Calculated properties

Ba2MnBi2 (space group Ibam) | DFT-HSE06 | calculated least direct gap: 1.03 eV
RbTaSe3 (space group Cmc2_1, no. 36) | HSEsol | calculated least direct gap: 0.34 eV | density: 5.88 g/cm³
ordered Cs0.5Li0.5AuTe (space group Cccm, no. 66) | DFT-r2SCAN | calculated least direct gap: 1.89 eV
Na6MgSi8 (space group Pa-3, no. 205) | DFT-HSE06 | calculated least direct gap: 2.33 eV
PON (phosphorus oxynitride) (space group Pca2_1, no. 29) | DFT-HSE06 | calculated least direct gap: 6.10 eV
AlP (space group Aem2) | DFT-HSE06 | calculated least direct gap: 3.22 eV [experiment: AlP (F-43m): smallest direct gap 3.56 eV (300 K)]
Li2ScAlO4 (space group I-4m2) | DFT-HSE06 | calculated least direct gap: 6.60 eV
Na2Zn3S4 (space group Ibam, no. 72) | DFT-HSE06 | calculated least direct gap: 3.45 eV
AuPH (space group R-3m, no. 166) | DFT-HSE06 | calculated least direct gap: 2.43 eV
TlNbF6 (space group R-3, no. 148), spin-restricted | r²SCAN+U | calculated least direct gap: 4.54 eV
GaAlO3 (space group P6_3/mmc, no. 194) | DFT-HSE06 | calculated least direct gap: 5.10 eV | density: 5.07 g/cm³ | energy above competing phases: 52 meV/atom [experiment: GaAlO3 (alloy, R-3c): band gap 6.45 eV (film, XPS energy-loss onset)]
RbAu2Br7 (space group C2, no. 5) | r²SCAN+rVV10 | calculated least direct gap: 1.32 eV